{"compound": "Rb2Li3MnS4", "space_group": "Ibam", "method": "DFT (r2SCAN)", "volume [Å³/atom]": 22}
{"compound": "Cs2PdI5Br", "space_group": "Fmm2", "method": "r²SCAN+rVV10", "energy of formation [eV/atom]": -1.0}
{"compound": "SmScSi", "space_group": "P4/nmm", "expt.": "SmScSi (I4/mmm): volume 23.48 Å³/atom (diffraction)", "method": "DFT-PBE", "volume [Å³/atom]": 24}
{"compound": "BiPa4Te3", "space_group": "Im-3m", "method": "DFT-PBEsol", "remark": "the magnetic order is undecided", "largest atomic moment [μB]": 0.41, "magnetisation [T]": 0.12, "size of the spin polarisation at Fermi level [%]": 35, "lead of parallel spins over the best other order [meV per magnetic atom]": 2}
{"compound": "KNaZnGe", "space_group": "Pmmn", "method": "r²SCAN+rVV10", "theoretical band gap [eV]": 0.2}
{"compound": "K4CrSe2Cl3", "space_group": "R-3m", "method": "DFT (r2SCAN)", "density [g/cm³]": 2.90, "energy above competing phases [meV/atom]": 48, "cohesive energy [eV/atom]": 3.33}
{"compound": "Sr2HfSnN4", "space_group": "R-3m", "method": "DFT (r2SCAN)", "volume [Å³/atom]": 14}
{"compound": "VO2F", "space_group": "Cc", "method": "r²SCAN+U+rVV10", "volume [Å³/atom]": 12}
{"compound": "LaOsBN", "space_group": "P4/nmm", "method": "DFT-PBE", "density [g/cm³]": 10.31, "energy above competing phases [meV/atom]": 31, "cohesive energy [eV/atom]": 6.88, "states at Fermi level [per eV per atom]": 0.38}
{"compound": "Mg2CoNi3", "space_group": "P6_3/mmc", "method": "DFT (r2SCAN)", "volume [Å³/atom]": 13}
{"compound": "HgAl2O4", "space_group": "P2_12_12_1", "method": "DFT (r2SCAN)", "energy of formation [eV/atom]": -2.4}
{"compound": "Ag2F5", "space_group": "C2/m", "method": "DFT (r2SCAN)", "largest atomic moment [μB]": 0.33}
{"compound": "Ba2PbTeO6", "space_group": "I4/m", "method": "hybrid DFT (HSE06)", "theoretical least direct gap [eV]": 4.15, "density [g/cm³]": 7.24, "energy above competing phases [meV/atom]": -11}
{"compound": "V2OsN", "space_group": "P-6m2", "method": "DFT (r2SCAN)", "theoretical band gap [eV]": 0.0}
{"compound": "Cu3MgCoO6", "space_group": "C2", "method": "DFT (r2SCAN)", "energy of formation [eV/atom]": -1.2}
{"compound": "LiPd2ScTe2", "space_group": "P-4m2", "method": "DFT (r2SCAN)", "net moment [μB/atom]": 0.0}
{"compound": "NpFeSi2", "space_group": "P2_1/m", "method": "DFT (r2SCAN)", "energy above competing phases [meV/atom]": -18, "states at Fermi level [per eV per atom]": 0.54}
{"compound": "VNiH3", "space_group": "Cmcm", "system": "without spin polarization", "method": "DFT (r2SCAN)", "density [g/cm³]": 5.76, "cohesive energy [eV/atom]": 3.35, "states at Fermi level [per eV per atom]": 0.357}
{"compound": "AuCl", "space_group": "Cmme", "method": "r²SCAN+rVV10", "net moment [μB/atom]": 0.0}
{"compound": "Lu3Mg3Ga2B", "space_group": "P-62m", "system": "without spin polarization", "method": "DFT (r2SCAN)", "shear modulus [GPa]": 62, "Young's modulus [GPa]": 145}
{"compound": "Cs2PtAt6", "space_group": "Fm-3m", "method": "r²SCAN+rVV10", "volume [Å³/atom]": 43}
{"compound": "MgC2O4", "space_group": "P2_1/c", "method": "hybrid DFT (HSE06)", "theoretical band gap [eV]": 5.2}
{"compound": "ordered Ga0.5Al0.5P", "space_group": "P-4m2", "method": "r²SCAN+rVV10", "volume [Å³/atom]": 20}
{"compound": "monoclinic perovskite BiMnO3", "space_group": "C2/c", "system": "gap: HSE06, wavelength: 589, thickness: 500", "method": "r²SCAN+U with independent particles and HSE06's gap, at long wavelengths", "long-wave refractive index by independent particles": 2.67, "long-wave birefringence by independent particles": 0.099}